Simulation summary

PET-OMat-S (machine-learned potential) gives Y<sub>4</sub>ScAs<sub>5</sub> (yttrium scandium arsenide) (I4/m, No. 87) an elastic stiffness coefficient c<sub>44</sub> of 35.26 GPa, a VRH Poisson's ratio of 0.234, a polycrystalline longitudinal elastic wave velocity v<sub>l</sub> of 5.067 km s⁻¹, a polycrystalline transverse sound velocity of 2.985 km s⁻¹ and an elastic-constant Debye temperature T<sub>D</sub> of 341.4 K.
HSE06 gives Sr<sub>8</sub>TeSe<sub>3</sub>H<sub>8</sub> (C2/m, No. 12) (remark: doubtful) a harmonic average of the effective mass of holes over crystal directions of 0.731 m₀.
r2SCAN gives the (100) surface of Y2GaSi2 (Immm) (8.0 Å film) a surface energy per unit area of 1.35 J/m^2.
HSE03 predicts that a sheet of Ti2Sn3SSe9 (Cm) (1 layer) has a theoretical electronic band gap of 0.00 eV.
r2SCAN gives a neutral Nb antisite on the Pb site in Pb2HfNbO6 (I4mm, no. 107) (30-atom cell) a DOS within ~0.4 eV of E<sub>F</sub> of 0.288 states/eV per atom.
r²SCAN+rVV10 predicts that a two-dimensional crystal of CuC<sub>4</sub>N<sub>2</sub>H<sub>4</sub>Cl<sub>2</sub> has a theoretical largest energy gap near the Fermi level of 1.246 eV and a theoretical energy separation between the highest filled and lowest empty states of 1.246 eV.
r2SCAN gives a neutral Ta vacancy in intermetallic TaNb<sub>7</sub> (I4/mmm, No. 139) (32 atoms/cell) an average nearest-neighbor outward relaxation at the defect site of -0.041 Å and a maximum host-atom displacement of 0.057 Å.
PBEsol predicts that Ge substituting for Bi in intermetallic Ti<sub>6</sub>ZnBi (Pm-3, No. 200) (1 out of 4) has a DOS within ~0.4 eV of E<sub>F</sub> of 1.330 states/eV per atom.
HSE06 gives the (10-10) surface of CaCu2Si (P63/mmc) (7.0 Å film) a theoretical electronic band gap of 0.00 eV.
HSE12s predicts that a (010) slab of Na<sub>2</sub>Li<sub>2</sub>NpO<sub>5</sub> (sodium lithium neptunium oxide) (Cm, No. 8) (4.5 Å slab) has an ionization potential (IP) of 5.75 eV.
HSE06 predicts that a (11-20) slab of Mg<sub>2</sub>InN (magnesium indium nitride) (R-3m, No. 166) (8.0 Å slab) (remark: doubtful) has a DOS within ~0.2 eV of E<sub>F</sub> of 0.125 states/eV per atom.
PBEsol+DMFT gives intermetallic Ni<sub>9</sub>Al<sub>2</sub>Ga (P4/mmm, No. 123) a max. long-lived d moment (PM state) of 0.158 μ_B, a largest unscreened (instantaneous) d-shell local moment of 1.011 μ_B and a mass enhancement factor of 1.670.
vdW-DF2 gives the (10-10) surface of Mg2Ga (P-62m) (4.7 Å film) (remark: doubtful: it includes the strain energy of another functional's geometry) a surface energy per unit area of 0.44 J/m^2.
LAK predicts that intermetallic ZrTi<sub>2</sub>Pt<sub>9</sub> (P4/mmm, No. 123) (remark: doubtful: the average over energy may be far from the value at the Fermi level itself, and can even change the other way) has a DOS within ~0.4 eV of E<sub>F</sub> of 0.491 states/eV per atom.
Experiment gives CuCr2O4 (Fddd) an ordered moment of 2.61 μB (for Cr, 2 K, neutron powder diffraction). r²SCAN+rVV10 gives CuCr2O4 (Fd-3m) a DOS within ~0.4 eV of E<sub>F</sub> of 0.475 states/eV per atom, a spin polarisation near the Fermi level of 99.77 % and a maximum local spin moment of 2.459 μ_B.
PBEsol predicts that a neutral W-on-Br antisite (site 1 of 2) in Cs<sub>2</sub>WClBr<sub>5</sub> (I4mm, No. 107) (36 atoms/cell) has a DOS within ~0.4 eV of E<sub>F</sub> of 0.699 states/eV per atom.